Crystal; Space group; System; expt.; Theory; Remark; Result
FeO6Pb2Ta; Pmm2; -2% (010) biaxial strain; unstrained FeO6Pb2Ta (alloy, R3m): ordered moment = 3.08 μB (for Fe, 10 K, neutron powder diffraction); rSCAN; not the ground state; "D(E) averaged from about 0.2 eV below to about 0.2 eV above EF 0.131 states/eV per atom; spin polarization ratio near the Fermi energy -66.74 %; largest local magnetic moment (spin contribution) 4.046 Bohr magnetons"
Cu3Ni2; C2/m; -; -; r2SCAN; doubtful: the average over energy may be far from the value at the Fermi level itself, and can even change the other way; D(E) averaged from about 0.2 eV below to about 0.2 eV above EF 0.729 states/eV per atom
α-ThSi2-type CaSi2; -; -; -; PBE; -; D(E) averaged from about 0.2 eV below to about 0.2 eV above EF 0.273 states/eV per atom
Cu2La; P6/mmm; -; -; PBEsol; -; "D(E) averaged from about 0.2 eV below to about 0.2 eV above EF 0.616 states/eV per atom; average electron speed at the Fermi level 5.380 10⁵ m/s"
Cu3CS; Amm2; -; -; WC; -; D(E) averaged from about 0.2 eV below to about 0.2 eV above EF 0.529 states/eV per atom
WNb2C3; P-3m1; -2% biaxial strain in the (0001) plane; -; PBE; -; "D(E) averaged from about 0.2 eV below to about 0.2 eV above EF 0.409 states/eV per atom; energy relative to the unstrained structure 16.35 meV per atom; half-trace of the in-plane stress tensor (compression negative) -11.80 GPa"
Ga2HfNi2Sr; Imm2; pressure: 0.5 GPa; -; AM05; -; D(E) averaged from about 0.2 eV below to about 0.2 eV above EF 0.685 states/eV per atom
Zr2PtCu; P4/mmm; -; -; LDA; -; D(E) averaged from about 0.2 eV below to about 0.2 eV above EF 0.978 states/eV per atom
AlGaNSb; Pmm2; -; -; AM05; -; "D(E) averaged from about 0.2 eV below to about 0.2 eV above EF 0.320 states/eV per atom; average electron speed at the Fermi level 7.586 10⁵ m/s"
TaNbAl6; P4/mmm; -; -; RPBE; -; D(E) averaged from about 0.2 eV below to about 0.2 eV above EF 0.131 states/eV per atom
NbPtS2Se2; C2/m; fixed TiPtS2Se2 cell; -; r2SCAN+rVV10; -; D(E) averaged from about 0.2 eV below to about 0.2 eV above EF 0.569 states/eV per atom
NbW2Ta; P4mm; -; -; WC; -; "D(E) averaged from about 0.2 eV below to about 0.2 eV above EF 0.596 states/eV per atom; average electron speed at the Fermi level 7.226 10⁵ m/s"
Al2IrRh; P4/mmm; -; -; PBE; -; "D(E) averaged from about 0.2 eV below to about 0.2 eV above EF 0.273 states/eV per atom; average electron speed at the Fermi level 4.498 10⁵ m/s; GH 96.14 GPa; E_VRH 250.7 GPa; C11 310.4 GPa; C12 161.5 GPa"
ordered TiSi0.5Ge0.5; Pmmm; +2.4% (100) biaxial strain; -; PBE; -; "D(E) averaged from about 0.2 eV below to about 0.2 eV above EF 0.664 states/eV per atom; energy relative to the unstrained structure 9.598 meV per atom; half-trace of the in-plane stress tensor (compression negative) 3.918 GPa"
corundum-type V2O3; R-3c; -; ordered moment = 1.2 μB (for V); LAK; -; "D(E) averaged from about 0.2 eV below to about 0.2 eV above EF 0.344 states/eV per atom; largest local magnetic moment (spin contribution) 1.661 Bohr magnetons"
IrNiRu2; P3m1; -; -; LDA; -; "D(E) averaged from about 0.2 eV below to about 0.2 eV above EF 1.049 states/eV per atom; average electron speed at the Fermi level 3.857 10⁵ m/s"
Rh4TiW; F-43m; -; -; PBE; -; D(E) averaged from about 0.2 eV below to about 0.2 eV above EF 1.563 states/eV per atom
NiSi4Zr; R-3m; fixed TiNiSi4 cell; -; PBE; -; D(E) averaged from about 0.2 eV below to about 0.2 eV above EF 0.239 states/eV per atom
Pt2Si2Th; P4/nmm; -2% (001) biaxial strain; -; r2SCAN; -; "D(E) averaged from about 0.2 eV below to about 0.2 eV above EF 0.322 states/eV per atom; half-trace of the in-plane stress tensor (compression negative) -4.709 GPa"
Al4PtRh; P4/mmm; +4.5% strain along the [100] axis, no transverse cell relaxation; -; RPBE; -; D(E) averaged from about 0.2 eV below to about 0.2 eV above EF 0.429 states/eV per atom
CoRuSi2V2; R-3m; -; -; LAK; -; D(E) averaged from about 0.2 eV below to about 0.2 eV above EF 0.842 states/eV per atom
MoS2Se2Sn; P3m1; -; -; rev-vdW-DF2; doubtful; D(E) averaged from about 0.2 eV below to about 0.2 eV above EF 0.239 states/eV per atom
IrCo2Ni; P3m1; -; -; LAK; -; "D(E) averaged from about 0.2 eV below to about 0.2 eV above EF 0.769 states/eV per atom; spin polarization ratio near the Fermi energy -62.00 %; largest local magnetic moment (spin contribution) 2.079 Bohr magnetons"
ordered Hf0.25Zr0.75N; P-6m2; -0.75% (0001) biaxial strain; -; PBEsol; doubtful: the k-mesh, or the interpolation on it, may be too coarse; D(E) averaged from about 0.2 eV below to about 0.2 eV above EF 0.288 states/eV per atom